DFT results

At the r²SCAN level, Li3TiCl6 (Pmma) shows a volume per atom of 20.2 Å^3/atom.
According to r²SCAN, Ir2W (#63) has a volume per atom of 14.6 Å^3/atom.
At the r²SCAN level, BaLi2P2O7 (#35) shows a volume per atom of 11.9 Å^3/atom. When BaLi2P2O7 (C2/c) is measured, the volume is 12.82 Å³/atom (293 K, diffraction).
At the r²SCAN level, Na4Mn2O5 (Fddd) shows a volume per atom of 11.8 Å^3/atom. In experiments on it, the volume is 12.05 Å³/atom (diffraction).
According to r²SCAN, TiNbF8 (Cmmm) has a volume per atom of 12.8 Å^3/atom.
According to r2SCANh, Hf3Ba2O8 (#12) has a volume per atom of 16.4 Å^3/atom.
At the r²SCAN level, NiPrBaO4 (#129) shows a volume per atom of 14.5 Å^3/atom.
According to r²SCAN, BeNiTh (#62) has a volume per atom of 16.7 Å^3/atom.